Task: estimate the HSE12 result for sulfur on the oxygen site (site 1 of 3) in Mg$_3$V$_2$O$_8$ (Cmce) (1/16 substitution).
Answer: calculated widest gap near the Fermi level 3.845 eV and calculated gap between filled and empty levels 3.845 eV
Experimentally, undoped Mg3V2O8 (Cmce) has an optical gap of 3.85 eV (fundamental absorption boundary, optical absorption).

Task: estimate the OFR2 result for Ba2BiTaO6 (R-3).
Answer: calculated widest gap near the Fermi level 2.575 eV and calculated gap between filled and empty levels 2.575 eV
Experiment gives Ba2BiTaO6 (R-3) a band gap of 3.2 eV (film, 40 nm, optical absorption).

Q: What does HSE06 give for a neutral Te-on-Ge antisite (site 2 of 4) in Sn4Ge4SeTe7 (P1) (32-atom cell)?
A: The calculated widest gap near the Fermi level is 0.345 eV and the calculated gap between filled and empty levels is 0.345 eV.

Q: What does HSE06+D3(BJ) give for gold on the gallium site (site 1 of 2) in gamma-GaSe (1/14 substitution)?
A: The calculated widest gap near the Fermi level is 0.811 eV and the calculated gap between filled and empty levels is 0.441 eV.
When undoped GaSe (R3m) is measured, the band gap is 2.0 eV.

Q: What does MVS give for titanium on the germanium site in β-Ge$_3$N$_4$ (1/12 substitution)?
A: The calculated widest gap near the Fermi level is 3.120 eV and the calculated gap between filled and empty levels is 3.120 eV.

Task: estimate the HISS result for Ru substituting for Ge in chalcopyrite CdGeAs2 (I-42d) (1 in 8).
Answer: calculated widest gap near the Fermi level 1.198 eV and calculated gap between filled and empty levels 1.198 eV
When undoped CdGeAs2 (I-42d) is measured, the band gap is 0.53 eV.

Task: estimate the DD-RSH-CAM result for CsIn5S8 (C2/m).
Answer: calculated widest gap near the Fermi level 2.682 eV and calculated gap between filled and empty levels 2.682 eV

Q: What does HSE06 give for neutral zinc on the gallium site in ZnGaNO (Pmc2$_1$) (32-atom supercell)?
A: The calculated widest gap near the Fermi level is 1.946 eV, the calculated gap between filled and empty levels is 0.262 eV, the net spin moment of the cell is 1 μB and the largest spin moment on one atom is 0.244 μB.

Task: estimate the GW (G0W0@PBEsol) result for Th3P4-type Zr$_3$N$_4$.
Answer: calculated widest gap near the Fermi level 1.252 eV and calculated gap between filled and empty levels 1.252 eV
Experiment gives it a band gap of 1.6 eV (cubic (c-Zr3N4)).

Q: What does HISS give for fluorine on the oxygen site in CsRb$_2$IrO$_4$ (I$\bar{4}$m2) (1/16 substitution) (remark: doubtful)?
A: The calculated widest gap near the Fermi level is 1.933 eV.

Task: estimate the HSE06 result for a neutral O interstitial in CdZn2O3 (P21) (24-atom cell).
Answer: calculated widest gap near the Fermi level 2.000 eV and calculated gap between filled and empty levels 2.000 eV

Q: What does HSE06 give for aluminum on the mercury site (site 1 of 3) in Cd$_3$Hg$_3$S$_5$Se (P1) (1/9 substitution)?
A: The calculated widest gap near the Fermi level is 1.086 eV and the calculated gap between filled and empty levels is 0.000 eV.

Q: What does r2SCAN+rVV10 give for a neutral oxygen vacancy defect (5-fold site) in K$_2$BaMnV$_2$O$_8$ (P$\bar{3}$m1) (28-atom supercell)?
A: The calculated widest gap near the Fermi level is 1.160 eV and the calculated gap between filled and empty levels is 1.160 eV.

Task: estimate the HSE06 result for cobalt on the boron site in cubic BN (doped with 3.7% cobalt) (remark: doubtful).
Answer: calculated widest gap near the Fermi level 2.171 eV
In the lab, undoped BN (zincblende, F-43m) shows a band gap of 6.4 eV (300 K, indirect).

Task: estimate the HSE06 result for a neutral F vacancy in Rb2MgMnF6 (Fm-3m) (40-atom cell).
Answer: calculated widest gap near the Fermi level 3.080 eV, calculated gap between filled and empty levels 1.753 eV, net spin moment of the cell 19 μB and largest spin moment on one atom 4.473 μB

Q: What does revM06 give for In5AlPSb5 (P1)?
A: The calculated widest gap near the Fermi level is 1.823 eV and the calculated gap between filled and empty levels is 1.823 eV.

Q: What does DD-RSH-CAM give for titanium on the lanthanum site in K$_3$LaF$_6$ (C2/m) (1/4 substitution) (remark: doubtful)?
A: The calculated widest gap near the Fermi level is 8.617 eV.

Task: estimate the r2SCAN+rVV10 result for Li$_2$FeSiO$_4$ (Pmn2$_1$).
Answer: calculated widest gap near the Fermi level 1.599 eV and calculated gap between filled and empty levels 1.118 eV

Q: What does AM05 give for a neutral oxygen vacancy defect (site 3 of 4) in Ag$_3$AsO$_4$ (P$\bar{1}$) (32-atom supercell)?
A: The calculated widest gap near the Fermi level is 0.728 eV and the calculated gap between filled and empty levels is 0.728 eV.
Measurements on Ag3AsO4 (P-43n) find an optical gap of 1.55 eV (from a Tauc plot for direct transitions, at an unstated temperature, by diffuse reflectance, on a powder).

Task: estimate the HSE06 result for a neutral barium vacancy defect in Ba$_4$SrAu$_2$O$_8$ (I4/mmm) (60-atom supercell).
Answer: calculated widest gap near the Fermi level 2.926 eV

Task: estimate the DSH result for Pb3Hf2TiO9 (P3m1).
Answer: calculated widest gap near the Fermi level 4.734 eV and calculated gap between filled and empty levels 4.734 eV

Task: estimate the r2SCAN+D3(BJ) result for Ga$_2$Al$_2$P$_3$Sb (P3m1).
Answer: calculated widest gap near the Fermi level 0.206 eV and calculated gap between filled and empty levels 0.206 eV

Task: estimate the HISS result for a neutral carbon vacancy defect (site 3 of 3) in CsNiC$_3$N$_3$S$_3$ (P2$_1$/c) (44-atom supercell).
Answer: calculated widest gap near the Fermi level 2.829 eV, calculated gap between filled and empty levels 2.829 eV, net spin moment of the cell 8 μB and largest spin moment on one atom 1.734 μB

Q: What does HSE06 give for MgGaAlO4 (C2/m)?
A: The calculated widest gap near the Fermi level is 5.642 eV and the calculated gap between filled and empty levels is 5.642 eV.

Task: estimate the LDA result for Cd$_7$ZnSe$_5$Te$_3$ (Pm).
Answer: calculated widest gap near the Fermi level 0.293 eV and calculated gap between filled and empty levels 0.293 eV

Task: estimate the HSE06 result for K2TlAsCl6 (R3).
Answer: calculated widest gap near the Fermi level 2.944 eV and calculated gap between filled and empty levels 2.944 eV

Task: estimate the N12 result for cadmium on the zinc site in a sheet of ZnMoO$_4$ (1/6 substitution).
Answer: calculated widest gap near the Fermi level 3.036 eV and calculated gap between filled and empty levels 3.036 eV

Task: estimate the HSE06 result for a neutral nitrogen vacancy defect (site 4 of 4) in In$_3$Al$_3$B$_2$N$_8$ (Cmm2) (32-atom supercell) (remark: doubtful: a hybrid seldom loses a moment, so this one has probably kept a false state from its start).
Answer: calculated widest gap near the Fermi level 1.690 eV, calculated gap between filled and empty levels 0.000 eV, net spin moment of the cell 0.000 μB and largest spin moment on one atom 0.000 μB

Task: estimate the r2SCAN+D3(BJ) result for ordered Sc$_{0.75}$Ga$_{0.25}$N (C2/m).
Answer: calculated widest gap near the Fermi level 0.959 eV and calculated gap between filled and empty levels 0.959 eV

Q: What does HSE06 give for lead on the silver site (site 1 of 2) in Ag$_2$InAlTe$_4$ (I$\bar{4}$) (1/10 substitution)?
A: The calculated widest gap near the Fermi level is 1.576 eV and the calculated gap between filled and empty levels is 0.000 eV.

Task: estimate the HSE06 result for Pb substituting for Si in Cu2ZnSiSe4 (Pmn21) (1 in 4) (remark: doubtful).
Answer: calculated widest gap near the Fermi level 0.776 eV
When undoped Cu2ZnSiSe4 (wurtz-stannite, Pmn21) is measured, the band gap is 2.2 eV (300 K, indirect).

Task: estimate the r2SCAN50 result for germanium on the phosphorus site in CsVP$_2$S$_7$ (C2) (1/6 substitution).
Answer: calculated widest gap near the Fermi level 4.487 eV, calculated gap between filled and empty levels 4.487 eV, net spin moment of the cell 5 μB and largest spin moment on one atom 1.935 μB